First-principles data

HfSiO4 in Cmmm, #65, ε_biax = +1.2% in the (100) plane
functional: GW (G0W0@PBE)
calculated smallest valence-to-conduction band gap at the same k-point: 3.698 eV

TiO2 (titanium oxide) in P4_2/nmc, #137
functional: GW (G0W0@PBE)
calculated smallest valence-to-conduction band gap at the same k-point: 3.956 eV
observed: TiO2 (anatase, I41/amd): smallest direct gap 3.5 eV

Be3HgS2Se2 in Pmm2, #25, ε_biax = -1% in the (010) plane
functional: HSE06@PBE
calculated smallest valence-to-conduction band gap at the same k-point: 2.378 eV

CdI2-type HfS2, ε_biax = -3.6% in the (0001) plane
functional: DFT (r2SCAN)
calculated smallest valence-to-conduction band gap at the same k-point: 1.599 eV

PbZrO3 in P4mm
functional: hybrid DFT (HSE06)
calculated smallest valence-to-conduction band gap at the same k-point: 3.737 eV

LiAgF2 (lithium silver fluoride) in Pmn2_1, #31
functional: DFT-PBEsol
calculated smallest valence-to-conduction band gap at the same k-point: 1.570 eV

Pb2ZrSnO6 (lead zirconium tin oxide) in P4/mmm, #123
functional: TASK
calculated smallest valence-to-conduction band gap at the same k-point: 3.833 eV

WMo2Si6 (tungsten molybdenum silicide) in C222, #21, uniaxially strained by +2% along [100]
functional: hybrid DFT (HSE06)
remark: doubtful: the step to a band edge, which was taken from another method's bands, may not hold here
calculated smallest valence-to-conduction band gap at the same k-point: 0.950 eV

SnHfS2Se2 in P3m1, #156, -2.25% axial strain along [11-20] at fixed cross-section
functional: GW (G0W0@PBE)
calculated smallest valence-to-conduction band gap at the same k-point: 2.002 eV

ordered Ge0.125Si0.875 in Pmm2, #25
functional: WC
calculated smallest valence-to-conduction band gap at the same k-point: 0.555 eV

Al6PAs3Sb2 in Pmm2, #25, +2.4% axial strain along [010] at fixed cross-section
functional: HSE06@PBE
calculated smallest valence-to-conduction band gap at the same k-point: 1.338 eV

PbGeO2 in C2/m, #12, under 3 GPa pressure
functional: HSE06@PBE
calculated smallest valence-to-conduction band gap at the same k-point: 2.308 eV

wurtzite AgBr
functional: DFT-PBEsol
calculated smallest valence-to-conduction band gap at the same k-point: 0.909 eV
observed: AgBr (phase not stated): smallest direct gap 4.44 eV (4.2 K, exciton peak plus binding energy, optical absorption)

h-BN, biaxially strained by -3% in the (0001) plane, cell otherwise fixed
functional: rev-vdW-DF2
calculated smallest valence-to-conduction band gap at the same k-point: 3.792 eV
observed: BN (hexagonal layered, P63/mmc): smallest direct gap 6.36 eV (film, 300 K, photocurrent excitation spectroscopy)

InScO3 (indium scandium oxide) in P3m1, #156, ε_biax = +2.4% in the (11-20) plane
functional: GW (G0W0@PBE)
calculated smallest valence-to-conduction band gap at the same k-point: 3.149 eV

cubic RuTe2, ε_biax = +1% in the (001) plane
functional: DFT (r2SCAN)
calculated smallest valence-to-conduction band gap at the same k-point: 0.517 eV